Simulation summary

compound; space group; case; theory; remark; result; expt.
LaB4C2; Amm2; Ce dopant on a La site, 1 in 4; PBE; -; "a-axis length 3.956 Å; cell parameter along the b axis 5.984 Å; unit cell dimension c 5.671 Å; mean distance between the dopant and its 24 nearest neighbours 2.982 Å; lattice volume change on a per-atom basis -0.654 %"; -
Mo; Im-3m; (001) surface, 6.3 Å film; PBE; -; E_surf 3.2 J/m²; Mo (Im-3m): mean surface energy 2.6 J/m²
Ta2Se5; Pmmn; 2D sheet, 2 layers; r2SCAN+rVV10; -; electron affinity 5.5 eV; -
GaVC2; P3m1; -; revPBE; -; density of states within about 0.2 eV of the Fermi energy 0.281 states/eV per atom; -
InAlSb2; R3m; -; PBE; -; average volume per atom 33 Å³/atom; -
Cu2O; Pn-3m; -; rigid-ion Morse (force field); -; average volume per atom 13 Å³/atom; volume 12.97 Å³/atom (diffraction)
CoNiSi4; P4/nmm; -; LDA; -; density of states within about 0.4 eV of the Fermi energy 0.195 states/eV per atom; -
(1 0 0) TaNiSi2 surface; Pmn21; 6.1 Å film; PBE; -; work function Φ 4.5 eV; -
TiNb2Al9; C2/m; neutral C at an interstitial site, 36-atom cell; PBE; -; density of states within about 0.4 eV of the Fermi energy 0.235 states/eV per atom; -
WMoS3Se; Pm; 2D sheet, 2 layers; LAK; doubtful; electron affinity 4.6 eV; -
Al2SeS; R3m; 2D sheet, 3 layers; r2SCAN+D3(BJ); -; electron affinity 4.1 eV; -
Sr2HfO4; Pbam; (010) surface, 15.5 Å film; PBE0@PBE; -; valence band maximum below the vacuum level 5.9 eV; -
NaLiTaNbO6; R3; -; PBE; -; "crystallographic density Dx 5.307 g/cm3; mean nearest-neighbor separation 1.976 Å; a-axis length 5.324 Å; unit cell dimension c 15.29 Å; average bond length from Li to its 6 closest atoms 2.345 Å; average bond length from Na to its 6 closest atoms 2.401 Å"; -
NaMnAs; P4/nmm; neutral Na vacancy, 24-atom cell, from the pure elements; LDA; doubtful: it includes the strain energy of another functional's geometry; ΔEf 1.3 eV; -
Mn3Fe; Pm-3m; -; PBEsol; doubtful; ΔE_mix vs. Fm-3m Fe and Fm-3m Mn -21.94 meV/atom; -
bronze-phase TiO2; -; N dopant on an O site (site 3 of 4), 12.5% N; BLYP; -; "net spin magnetization integrated over the cell 1 Bohr magnetons; maximum local spin moment 0.786 Bohr magnetons"; -
NaScO2; R-3m; Sr substituting for Na, under +4.5% of biaxial strain in the (0001) plane, 1 in 7; PBE; doubtful: it includes the strain energy of another functional's geometry; substitution energy E_sub 0.4 eV; -
W2Se3Te; P21/m; 2D sheet, 1 layer; PBE+D3(BJ); doubtful; electron affinity 3.7 eV; -
La2Pd5Au5; P-3m1; neutral Au vacancy defect (8-fold site), 36-atom cell, from the pure elements; PBE; -; ΔEf 0.8 eV; -
(1 1 1) vacancy-ordered double perovskite Cs2TeI6 surface; -; 20.1 Å film; r2SCAN; -; E_surf 0.1 J/m²; -
Sn4Se3S; Pm-3m; -; PBEsol; -; highest zone-center phonon frequency of the computed cell 96.20 1/cm; -
rock-salt CdSe; -; -; PBE; doubtful; density of states within about 0.4 eV of the Fermi energy 0.174 states/eV per atom; -
Zr3NbC4; R-3m; neutral C interstitial, 32-atom cell, from the pure elements; PBEsol; -; ΔEf 3.8 eV; -
TeMoO6; P4/mmm; -; r2SCAN; -; electron band mass 0.24 m₀; -
SrPbTi2O6; Fm-3m; -; PBE; -; average volume per atom 12 Å³/atom; -
(0 0 1) bcc Fe surface; -; 7.1 Å film; PBE; -; work function Φ 3.8 eV; work function 4.67 eV ((001) face)
(11-20) HgMg3S2Te2 surface; P3m1; 8.6 Å film; PBEsol; -; "mean nearest-neighbor separation 2.507 Å; extent of the slab's atomic coordinates along the surface normal 7.676 Å; minimum nearest-neighbour distance 2.364 Å"; -
TiSiC2; P63mc; -; PBE; -; "a-axis length 3.192 Å; unit cell dimension c 10.73 Å; crystallographic density Dx 3.507 g/cm3; mean nearest-neighbor separation 1.940 Å; minimum nearest-neighbour distance 1.912 Å"; -
CuSnO2; P4mm; 2D sheet, 1 layer; LDA; -; work function Φ 5.4 eV; -
SnSi3; P3m1; (11-20) surface, 12.2 Å film, hydrogen-capped; r2SCAN; -; valence band maximum below the vacuum level 4.6 eV; -
1T-TiSe2; P-3m1; sheet, 3 layers; PBE+rVV10L; -; work function Φ 5.4 eV; -
In2SeS; R3m; -; PET-MAD-S 1.6+D3(BJ) (machine-learned potential); -; average volume per atom 28 Å³/atom; -